Simulation summary

Q: What does PBE give for orthorhombic Mn2ScLiO4 (Pmmm)?
A: The lattice constant a is 3.706 Å, the lattice constant b is 3.814 Å, the lattice constant c is 5.953 Å, the density is 4.456 g/cm³ and the mean distance to the nearest neighbour is 2.000 Å.

Q: What does PBE give for monoclinic Cu3InO2 (P2) (under biaxial strain of +1.2% in the (001) plane)?
A: The lattice constant a is 4.743 Å, the lattice constant b is 4.437 Å, the lattice constant c is 9.448 Å, the density is 5.761 g/cm³, the mean distance to the nearest neighbour is 1.947 Å and the shortest distance from O to its first shell of neighbours is 1.843 Å.

Task: estimate the PBE result for Sr2TiRuO6 (P4/mmm).
Answer: lattice constant a 5.610 Å, lattice constant c 3.887 Å, density 5.704 g/cm³, mean distance to the nearest neighbour 2.118 Å, shortest distance from O to its first shell of neighbours 1.944 Å and longest distance from O to its first shell of neighbours 2.003 Å

Q: What does r²SCAN give for tetragonal NiLaSi (I41md) (under biaxial strain of -3% in the (001) plane)?
A: The lattice constant a is 4.063 Å, the lattice constant c is 14.36 Å, the density is 6.325 g/cm³, the mean distance to the nearest neighbour is 2.607 Å, the shortest distance from Si to its first shell of neighbours is 2.356 Å and the longest distance from Si to its first shell of neighbours is 2.397 Å.
As measured, unstrained NiLaSi (I41md) has a = 4.178, c = 14.066 Å (powder XRD).

Q: What does PBE give for cubic SrRuO3 (Pm-3m) (remark: not the ground state)?
A: The lattice constant a is 3.972 Å, the density is 6.271 g/cm³, the mean distance to the nearest neighbour is 2.151 Å, the shortest distance from Sr to its first shell of neighbours is 2.809 Å and the longest distance from Sr to its first shell of neighbours is 2.809 Å.
In the lab, SrRuO3 (orthorhombic, Pnma) shows a density of 6.484 g/cm³.

Task: estimate the PBE result for ScInN2 (Cm).
Answer: lattice constant a 12.64 Å, lattice constant b 3.573 Å, lattice constant c 6.158 Å, density 5.103 g/cm³, mean distance to the nearest neighbour 2.129 Å and β of the conventional cell 118.5 °

Task: estimate the PBE+D3(BJ) result for trigonal ordered SnS1.5Se0.5 (P3m1) (under biaxial strain of -0.5% in the (0001) plane).
Answer: lattice constant a 3.690 Å, lattice constant c 11.80 Å, density 4.921 g/cm³, mean distance to the nearest neighbour 2.607 Å, shortest distance from Sn to its first shell of neighbours 2.587 Å and longest distance from Sn to its first shell of neighbours 2.684 Å

Q: What does r²SCAN give for a nanosheet of AgF2 (remark: doubtful)?
A: The lattice constant a is 3.811 Å.

Task: estimate the PBEsol result for Al3GaO6 (R3) (+2% biaxial strain in the (0001) plane).
Answer: lattice constant a 4.929 Å, lattice constant c 12.98 Å, density 4.501 g/cm³, mean distance to the nearest neighbour 1.896 Å, shortest distance from O to its first shell of neighbours 1.889 Å and longest distance from O to its first shell of neighbours 2.114 Å

Q: What does LDA give for monoclinic SnSi5 (C2/m) (under biaxial strain of +3% in the (100) plane)?
A: The lattice constant a is 13.03 Å, the lattice constant b is 4.065 Å, the lattice constant c is 11.53 Å, the density is 3.143 g/cm³, the mean distance to the nearest neighbour is 2.393 Å and the shortest distance from Si to its first shell of neighbours is 2.309 Å.

Task: estimate the PBEsol result for weberite-type AlNiNa2F7.
Answer: lattice constant a 7.028 Å, lattice constant b 10.03 Å, lattice constant c 7.347 Å, density 3.393 g/cm³, mean distance to the nearest neighbour 1.935 Å and shortest distance from Ni to its first shell of neighbours 1.971 Å
In experiments on it, a = 7.07, b = 10.04, c = 7.31 Å (powder, on the paper's own axes).

Q: What does PBE give for BaFe2Al9 (P6/mmm) (-0.5% biaxial strain in the (0001) plane)?
A: The lattice constant a is 7.964 Å, the lattice constant c is 3.955 Å, the density is 3.759 g/cm³, the mean distance to the nearest neighbour is 2.533 Å, the shortest distance from Fe to its first shell of neighbours is 2.299 Å and the longest distance from Fe to its first shell of neighbours is 2.553 Å.
When unstrained BaFe2Al9 (P6/mmm) is measured, the density is 3.64 g/cm³ (single crystal, measured density). When unstrained BaFe2Al9 (P6/mmm) is measured, a = 8.013, c = 3.934 Å (single crystal, 295 K, single-crystal XRD).

Q: What does PBEsol give for monoclinic SnCdO3 (C2/m)?
A: The lattice constant a is 13.89 Å, the lattice constant b is 3.277 Å, the lattice constant c is 6.295 Å, the density is 6.712 g/cm³, the mean distance to the nearest neighbour is 2.043 Å and the β of the conventional cell is 105.4 °.
In experiments on SnCdO3 (perovskite type, Pnma), the density is 7.615 g/cm³ (X-ray cell volume).

Task: estimate the PBE result for θ-Ga2Cu (+1.5% [110] uniaxial strain).
Answer: lattice constant a 2.876 Å, lattice constant c 5.846 Å, density 6.972 g/cm³, mean distance to the nearest neighbour 2.561 Å, shortest distance from Ga to its first shell of neighbours 2.537 Å and longest distance from Ga to its first shell of neighbours 2.876 Å
Measurements on unstrained Ga2Cu (tetragonal, P4/mmm) find a = 2.83, c = 5.84 Å (3-atom cell).

Task: estimate the PBEsol result for ZrSi3O8 (C2) (remark: doubtful).
Answer: lattice constant a 7.433 Å

Q: What does PBE+D3(BJ) give for monoclinic SbB7N8 (Cm)?
A: The lattice constant a is 16.65 Å, the lattice constant b is 2.559 Å, the lattice constant c is 8.739 Å, the density is 2.824 g/cm³, the mean distance to the nearest neighbour is 1.488 Å and the β of the conventional cell is 102.1 °.